## SrAg₂O₂ (space group P3̄m1, No. 164)
r²SCAN results
volume: 16 Å³ per atom

## Ti2VSi2 (space group P4/mbm), +0.5% uniaxial strain along [110]
MACE-MPA-0 (machine-learned potential) results
lowest optical phonon at the zone centre (negative if imaginary): 120.4 cm⁻¹

## Pt₅Au (space group P4/mmm, No. 123)
HSE results
remark: without LO-TO splitting
highest zone-center phonon: 186 cm⁻¹

## Fr₂Ga₂As₂O (space group C2/m, No. 12)
GGA-PBEsol results
formation energy: -0.8 eV per atom

## YPd₂Al₃ (space group P6/mmm, No. 191)
GGA-PBEsol results
volume: 17 Å³ per atom

## BaAgSn (space group P6̄m2, No. 187)
LDA results
mean Fermi velocity: 5.528 10⁵ m/s

## SiSe₂O₆ (space group P2₁/c, No. 14)
r²SCAN results
mean distance from Si to its 6 nearest neighbours: 1.784 Å

## HfSn4S6Se4 (space group P3m1)
SOGGA results
remark: doubtful: the gap is so narrow that the bands may be inverted
electron effective mass: 0.41 electron masses

## LaW₂SiGeC (space group P4mm, No. 99)
HISS+SOC results
calculated band gap: 0.0 eV

## Ru₂Ir₂Co (space group Immm, No. 71)
HSE results
remark: doubtful
volume: 13 Å³ per atom

## IrPdO₄ (space group Cmmm, No. 65)
r²SCAN results
lattice constant a: 6.359 Å
lattice constant b: 6.376 Å
lattice constant c: 3.185 Å
density: 9.327 g/cm³
mean distance to the nearest neighbour: 1.949 Å
shortest distance from Pd to its first shell of neighbours: 1.988 Å

## ScGe₂GaSe₅ (space group P3m1, No. 156)
r2SCAN+rVV10 results
formation energy: -0.7 eV per atom

## Hf₃ZrRh₂ (space group P4/mmm, No. 123)
HSE results
calculated band gap: 0.0 eV

## cadmium telluride (CdTe) (space group C2, No. 5)
Stillinger-Weber (force field) results
volume: 32 Å³ per atom
measured: CdTe (F-43m): volume = 34.01 Å³/atom (diffraction)

## antimony selenobromide (SbSeBr) (space group Cmc2₁, No. 36)
BEEF-vdW results
calculated band gap: 1.1 eV
measured: SbSeBr (SbSI type, Pnma): band gap = 1.84 eV

## Ni2Al (space group Fd-3m)
GGA-PBEsol results
lowest optical phonon at the zone centre (negative if imaginary): -70.52 cm⁻¹

## Zr₃Pt₂LiZn₃ (space group P6̄2m, No. 189)
HISS results
density of states within about 0.2 eV of the Fermi level: 0.399 states/eV per atom

## Sc₄BS₃ (space group Cmmm, No. 65)
HSE results
remark: without LO-TO splitting
highest zone-center phonon: 520 cm⁻¹

## niobium phosphide (NbP) (space group R3m, No. 160)
rSCAN results
volume: 16 Å³ per atom

## Zr₂Ir₂BiSb (space group P4̄m2, No. 115)
LDA results
elastic constant C13: 119.0 GPa
elastic constant C33: 253.7 GPa
elastic constant C44: 70.57 GPa
Poisson's ratio (Hill average): 0.314
longitudinal speed of sound in a polycrystal: 4.663 km/s
transverse speed of sound in a polycrystal: 2.427 km/s

## ideal β-cristobalite germanium dioxide
r2SCAN+rVV10 results
calculated band gap: 3.8 eV
measured: GeO2 (rutile, P42/mnm): band gap = 4.68 eV

## Ba₂MgAs₂ (space group Cmc2₁, No. 36)
GGA-PBEsol results
electron effective mass: 0.40 electron masses

## MgSnP2 (space group I-42d)
r²SCAN results
density: 3.411 g/cm³
mean distance to the nearest neighbour: 2.525 Å
lattice constant a: 5.893 Å
lattice constant c: 11.49 Å
mean distance from the Mg site to its 4 nearest neighbours: 2.543 Å

## fcc palladium, biaxially strained by +0.75% in the (111) plane
GGA-PBEsol results
volume: 15 Å³ per atom
measured: unstrained Pd (Fm-3m): volume = 14.71 Å³/atom (diffraction)